* AgCoInSe3 in Cm, #8: GGA-PBEsol (remark: not the ground state) volume 24.1 Å³/atom
* Bi2PbS4 in R-3m, #166: LDA volume 24.7 Å³/atom [experimental value: Bi2PbS4 (Pnma): volume 25.19 Å³/atom (diffraction)]
* B4Ca2Co2Rh3 in Fmmm, #69: r²SCAN volume 12.6 Å³/atom
* N4Y3Zr in Cmmm, #65: PET-OMat-S (machine-learned potential) volume 13.9 Å³/atom
* S6TeZn7 in Imm2, #44: PET-OMAD-S (machine-learned potential) volume 20.3 Å³/atom
* AuCa2NZn in P4/mmm, #123: BLYP volume 20.3 Å³/atom
* Ca3N2 in P6_3/mmc, #194: PET-OMAD-S (machine-learned potential) volume 18.6 Å³/atom
* c-Hf3N4, +1.5% [110] uniaxial strain: r²SCAN volume 10.9 Å³/atom [experimental value: unstrained Hf3N4 (I-43d): volume 10.75 Å³/atom (diffraction)]
* PbSSeSr in P4/mmm, #123: PET-MAD-S 1.6 (machine-learned potential) volume 28.6 Å³/atom
* NbAs in P-6m2: vdW-DF-cx volume 17.5 Å³/atom [experimental value: NbAs (I41md): volume 17.39 Å³/atom (diffraction)]
* AlGaLu2O12W2 in P-3, #147: PET-OMAD-S (machine-learned potential) volume 11.6 Å³/atom
* InSnI2Br in Cm: GGA-PBEsol volume 37.9 Å³/atom